Compound; Space group; System; Method; Remark; Highest-frequency Γ mode without LO–TO splitting [cm^-1]; observed
Sr2H2O2ClBr; P3m1; -; SevenNet-0 (machine-learned potential); without LO-TO splitting; 3654; -
Cu2AgAu3; P4/mmm; -; HSE; without LO-TO splitting; 184; -
AlPbO3; P-31m; -; GGA-PBEsol; without LO-TO splitting; 663; -
In2Sc2S; R-3m; under uniaxial strain of -0.5% in the [11-20] direction; GGA-PBEsol; without LO-TO splitting; 375; -
RhNaS2; P-3m1; under uniaxial strain of -1% in the [11-20] direction; r²SCAN+D3(BJ)-ATM; without LO-TO splitting; 332; -
lead dioxide (PbO2); Pnnm; external pressure of 4.5 GPa; r²SCAN; without LO-TO splitting; 667; PbO2 (P42/mnm) at ambient pressure: highest zone-centre phonon = 653 cm⁻¹ (Raman)
CIN; R3m; external pressure of 4 GPa; HSE06+D3; without LO-TO splitting; 2314; CIN (R3m) at ambient pressure: highest zone-centre phonon = 2172 cm⁻¹ (78 K, Raman)
NH4At; Imm2; under biaxial strain of +2% in the (001) plane; GGA-PBEsol; without LO-TO splitting; 3281; -